Compound  Space group  System  Functional  Remark  Result  experiment
Pd2Sn  P-62m  Pb substituting for Sn (11-fold site), 11.1% Pb  HISS  doubtful  DOS near EF (about ±0.4 eV) 0.226 states/eV per atom  -
ordered In0.375Al0.625P0.75As0.25  Pm, #6  Hf(In) defect (site 2 of 3), substitution level 1/6  LDA  doubtful: it includes the strain energy of another functional's geometry  energy of substitution 0.41 eV  -
lead metastannate  R-3, #148  -  HSE12s+SOC  -  calculated lowest direct band-gap energy E_dir 4.302 eV  PbSnO3 (Fd-3m): band gap = 2.8 eV (powder, UV-vis diffuse reflectance)
ordered In0.25Al0.75P0.75As0.25  Cm, #8  (010) surface, 9.9-Å-thick slab  r2SCAN+D3(BJ)-ATM  -  E_vac − E_VBM 5.75 eV  -